First-principles data

crystal & space group & system & lab value & theory & result \\
\hline
Na$_2$SiO$_3$ & Cmc2$_1$ & - & volume 12.58 Å³/atom (diffraction) & r2SCAN meta-GGA & volume 12.8 Å³/atom \\
MnP-type CrAs & - & - & - & HSE06 hybrid DFT & isotropic shear modulus 65.2 GPa; isotropic Young's modulus 161 GPa; isotropic Poisson's ratio 0.235; elastic constant C11 178 GPa; elastic constant C12 71.2 GPa; elastic constant C13 68.2 GPa \\
L12 ScAl$_3$ & - & - & a = 4.103 Å (L12 ordered cubic, 300 K) & AM05 & lattice constant a 4.070 Å \\
antifluorite Mg$_2$Pb & - & on the r2SCAN structure & - & PBE0 & theoretical band gap 0.79 eV \\